Computed values

* NbFeP (F-43m): LDA computed lowest direct band-gap energy E_dir 1.318 eV
* NaLiAgSb (F-43m): r2SCAN hole effective mass (harmonic mean over directions) 0.096 m_e
* Cd4LaY (F-43m), cell parameters taken from Mg4LaY: r2SCAN electron-phonon resistivity at 300 K 68.8 μΩ cm
* Ti2NiAu (P4mm), biaxially strained by +2.4% in the (100) plane: MACE-MPA-0 (machine-learned potential) minimum optical phonon frequency ω_min at the Γ point (imaginary modes negative) 105.7 1/cm
* AuAg2 (C2/m): r2SCAN unit cell dimension a 5.068 angstrom, unit cell dimension b 8.640 angstrom, length of lattice vector c 2.888 angstrom, mass per unit volume 13.19 g/cm^3, avg. NN distance rNN 2.880 angstrom, average distance between Au and its 12 nearest neighbours 2.905 angstrom
* VW2MoSi8 (Cmmm): HSE06 formation energy from the elements -0.44 eV per atom
* AgCu2Al (I-4m2): r2SCAN cell volume per atom 13.6 A^3/atom
* Au2Al2SeS3 (C2): HSE06 mass per unit volume 5.960 g/cm^3, avg. NN distance rNN 2.315 angstrom, unit cell dimension a 12.07 angstrom, unit cell dimension b 5.729 angstrom, length of lattice vector c 5.732 angstrom, interaxial angle β in the conventional cell 118.8 deg
* MnGa2S4 (I-4), -3% biaxial strain in the (001) plane: PBEsol (remark: without LO-TO splitting) highest-frequency Γ mode without LO–TO splitting 364 1/cm
* InGa2BAsP3 (Cm): PBEsol (remark: doubtful: the gap is so narrow that the bands may be inverted) electron band mass 0.17 m_e
* Ti3Ru (Fm-3m): LDA (VWN) (remark: doubtful: it includes the strain energy of another functional's geometry) ΔE (vs. Immm phase) 128.6 meV atom⁻¹
* Ba5SSe4 (Immm): rev-vdW-DF2 (remark: doubtful: it includes the strain energy of another functional's geometry) formation energy from the elements -2.13 eV per atom
* C54 TiSi2 (Fddd), -1.6% biaxial strain in the (100) plane: PBEsol cell volume per atom 13.4 A^3/atom; vs experiment: unstrained TiSi2 (Fddd): volume 14.14 Å³/atom (diffraction)
* BaSrAs2 (P-6m2): r2SCAN computed bandgap energy 0.36 eV
* AsTe3 (P4/mmm): PBEsol cell volume per atom 28.3 A^3/atom
* cubic double perovskite Sr2AlTaO6, +3% (110) biaxial strain, out-of-plane dimension fixed: PBEsol (remark: without LO-TO splitting) highest-frequency Γ mode without LO–TO splitting 792 1/cm
* Ga5Al2SbAs6 (R3m), +3% [11-20] uniaxial strain, lateral dimensions fixed: PBEsol avg. NN distance rNN 2.476 angstrom, minimum first-shell coordination distance d_min of Sb 2.578 angstrom, distance from antimony to the furthest atom in its first coordination sphere 2.654 angstrom
* Cr2GaB (P63/mmc): r2SCAN mass per unit volume 6.813 g/cm^3, avg. NN distance rNN 2.153 angstrom, unit cell dimension a 2.901 angstrom, length of lattice vector c 12.34 angstrom, average distance from the Ga site to its 12 nearest neighbors 2.747 angstrom
* K5CuO2Te (P4/mmm): r2SCAN computed bandgap energy 1.44 eV
* BaLu2O4 (Fd-3m): HSE06 cell volume per atom 16.9 A^3/atom
* CdHgSe2 (P3m1), (3,3) superlattice: r2SCAN mass per unit volume 6.689 g/cm^3, avg. NN distance rNN 2.665 angstrom, unit cell dimension a 4.356 angstrom, length of lattice vector c 21.34 angstrom, average distance between Cd and its 4 nearest neighbours 2.660 angstrom, average distance between Hg and its 4 nearest neighbours 2.675 angstrom
* Ga5P4Bi (R3m): LDA cell volume per atom 21.6 A^3/atom
* Cd3ZnTe4 (P3m1): r2SCAN cell volume per atom 33.6 A^3/atom
* Y4P3Sb (Cmmm): r2SCAN minimum optical phonon frequency ω_min at the Γ point (imaginary modes negative) 96.48 1/cm
* HfZrMg10 (C2/m): MACE-MPA-0 (machine-learned potential) cell volume per atom 22.3 A^3/atom
* Al2Se5 (I4/m), uniaxial [100] strain of +1%: PBEsol εs 19.8
* BaSr5SSe3Te2 (Cm), -2.4% [100] uniaxial strain, lateral dimensions fixed: SevenNet-0 (machine-learned potential) (remark: without LO-TO splitting) highest-frequency Γ mode without LO–TO splitting 183 1/cm
* Sr2PtH4 (I4/mmm): LAK cell volume per atom 15.3 A^3/atom
* Cs6H4IBr (C2/m): optB88-vdW formation energy from the elements -1.02 eV per atom
* Zr5Nb (C2/m): r2SCAN minimum optical phonon frequency ω_min at the Γ point (imaginary modes negative) -59.42 1/cm
* BeHgS2 (Cm): PBEsol (remark: without LO-TO splitting) highest-frequency Γ mode without LO–TO splitting 555 1/cm
* CsVBr6 (C2/m): TASK computed lowest direct band-gap energy E_dir 0.615 eV